Formula, Space group, Case, Functional, Result, measured
Sc3Sb2S, #164, -, r2SCAN+rVV10, "spectral width of the hyperbolic region 0.14 eV; chroma 4; lightness L* 71; a* (+ red, − green) 1; b* 4; lowest of the three principal plasma energies 2.21 eV", -
zircon-type LaVO4, -, -, r2SCAN, bulk modulus K 115 GPa, "LaVO4 (I41/amd): bulk modulus = 93 GPa (nanostructure, high-pressure XRD)"
Na2AgSb, #63, "temperature: 600, bands: hse06, carriers: electrons, doping: 19", r2SCAN's bands fitted to HSE06's (with spin-orbit coupling), bandgap of the input band structure (HSE06 with SOC) 0.99 eV, -
Ni4H3, #65, -, r2SCAN, theoretical bandgap 0.00 eV, -
Ti16O31, #8, -, PBEsol+U, static εr 67.2, -
Bi8Se, #164, -, r2SCAN+rVV10, ⟨ε2^inter⟩ (λ = 800–2500 nm) 46.5; mean absorption cross section per unit volume of a small sphere in water at wavelengths from 700 to 1350 nm 1.7 μm² per μm³; mean absorption cross section per unit volume of a small sphere in water at wavelengths from 400 to 700 nm 5.6 μm² per μm³, -
Sc3Zr3TaN8, #12, -, r2SCAN, difference in %R between polarizations (λ = 633 nm) 12 points, -
RbTe2O6, C2/m, -, r2SCAN, theoretical bandgap 1.59 eV, -
Bi2Ti3O9, #158, -, r2SCANh, theoretical bandgap 3.63 eV, -
Cu6Ge19O32, #10, "wavelength: 555, thickness: 200", r2SCAN, "lowest of the three principal plasma energies 0.16 eV; middle principal plasma frequency normalised by the highest 0.85; reflectivity R(λ = 555 nm) 31 %; localized surface plasmon resonance quality factor −ε1/ε2 at 555 nm 0.00; lightness L* 62; a* (+ red, − green) 3", -
Zr5CoSb3, P63/mcm, "(21-30) surface, no spin", PBEsol, γ_surf 1.42 J/m², -
Li4Rh, #87, -, PBEsol, net spin moment 0.00 Bohr magnetons per atom, -
MnP-type NiSi, #62, -, PBEsol, ΔEf -0.59 eV atom⁻¹, formation enthalpy = -20.6 kcal/mol (298 K)
Ag2In4Se7, #5, -, r2SCAN, high-frequency dielectric constant ε∞ (r2SCAN) 7.60, -
CuGaAlF7, #74, -, HSE06, theoretical bandgap 3.15 eV, -
Hf4TaReTe4, Cmmm, -, r2SCAN+rVV10, volume 23.2 A^3/atom, -